Computed values

BaLaPd₂In₄ (Amm2); DFT (r2SCAN); ⟨ε2^inter⟩ (800–2500 nm): 32
PdPt₂Ga₂ (C2/m); DFT (r2SCAN); occupation n_4p per Ga atom: 2.1; normalized first moment of the occupied Ga 4p projected density of states about EF: -4.29 eV
FeRh₄Al₅ (P4/mmm); DFT (r2SCAN); C11: 358 GPa; C12: 123 GPa; C13: 109 GPa; C33: 319 GPa; C44: 128 GPa; C66: 132 GPa
SrCaSn₂Te₄ (P2/m); r²SCAN+rVV10 shifted to the HSE06 gap; calculated offset of the absorption onset above the band gap: 0.30 eV; direct absorption onset at α = 10 μm⁻¹: 2.18 eV; coefficient of direct absorption for 589 nm light: 7.0 per μm; limiting efficiency of a 0.5-micrometre-thick solar cell based on the direct absorption spectrum: 23.1 %
Fe2HfSnO6 (P1); r²SCAN+U; E_form: -2.30 eV atom⁻¹
VF₃ (P2₁/c); r²SCAN+U; E_form: -3.15 eV atom⁻¹ [experiment: VF3 (R-3c): formation enthalpy = -1263 kJ/mol, or -3.272 eV/atom (quoted experimental enthalpy)]
MgGaAlTe₂Se₂ (P1); r²SCAN+rVV10; average Bader volume of Mg: 7.3 Å³; average Bader volume of Ga: 16.3 Å³; average Bader volume of Al: 7.4 Å³; average Bader volume of Te: 45.7 Å³; average Bader volume of Se: 38.7 Å³
LiC₂O₂ (C2/m); DFT (r2SCAN); C46: 10.1 GPa
NaAgMn₂Cl₆ (R3); r²SCAN+U shifted to the HSE06 gap; ordinary refractive index at 589 nm: 1.84; RI at 589 nm (along c): 1.83
TmPt₂Sn (P6₃/mmc); DFT (r2SCAN); λ at the reflectance dip: 460 nm; reflectance at the local minimum of the reflection spectrum: 31 %
Rb2CeAcSe4 (P2/m); hybrid DFT (HSE06); calculated direct gap Eg^dir: 3.15 eV
SrPt₆P₂ (Pa3̄); DFT (r2SCAN); colour parameter L*: 76; color coordinate a*: 3; CIELAB yellow-blue coordinate b*: 3; CIELAB chroma C*: 4
NiCo₂Ti₃(PO₄)₆ (R3); r²SCAN+U; electron effective mass in the ab plane: 39 m_e; effective electron mass in the c direction: 14 m_e
Cr2VO5 (I41/amd); r²SCAN+U; μ_Cr: 2.51 μ_B; μ_V: 0.78 μ_B
SrAgIn11 (C2/m); DFT (r2SCAN); maximum ρλ over the transport axes: 19.6 ×10⁻¹⁶ Ω m²
Ca₂Cr₂O₇ (P1̄); r²SCAN+U; average Bader volume of Ca: 11.9 Å³; average Bader volume of Cr: 7.3 Å³; average Bader volume of O: 14.7 Å³
BiSc₆S₄ (Cmcm); DFT (r2SCAN); average Bi Bader charge: -1.83 e; average Sc Bader charge: 1.44 e; average S Bader charge: -1.70 e
Nb₂W₃Mo (Imma); DFT (r2SCAN); unscreened Drude ħω_p: 7.32 eV; smallest principal Drude plasma energy ħω_p: 7.15 eV; position of the lowest plasmon resonance: 14.86 eV; plasmonic quality factor −ε1/ε2 at 633 nm: 0.19; solar absorptance of an opaque sample: 34 %; VLT (10 nm film): 19 %
Sc₃Co₄Al (Pmmm); DFT (r2SCAN); max. atomic-sphere spin moment ms: 1.12 μ_B
NaLiTeF₆ (P4₂nm); DFT (r2SCAN); CBM effective mass: 5.70 m_e
K2ZnSnF6 (R-3); r²SCAN shifted to the HSE06 gap; long-wavelength refractive index: 1.63; electronic dielectric constant: 2.67; index of refraction at 589 nm: 1.67; optical anisotropy Δn in the long-wavelength limit: 0.001; birefringence at a wavelength of 589 nm: 0.007; V-number: 25
ScCoRu₂C (P4/mmm); DFT (r2SCAN); magnitude of CQ(Co): 18.2 MHz; highest pure quadrupole resonance frequency of cobalt: 3.89 MHz; EFG tensor eigenvalue Vzz for Ru: 6.98 ×10²¹ V/m²; asymmetry parameter of the electric field gradient at Ru: 0.90; magnitude of CQ(Ru): 77.6 MHz; highest pure quadrupole resonance frequency of ruthenium: 20.9 MHz
AsP₃ (Cm); r²SCAN+rVV10; calculated band-gap energy: 0.14 eV
Hf2Zr4In3N3 (C2/c); DFT (r2SCAN); calculated band-gap energy: 0.00 eV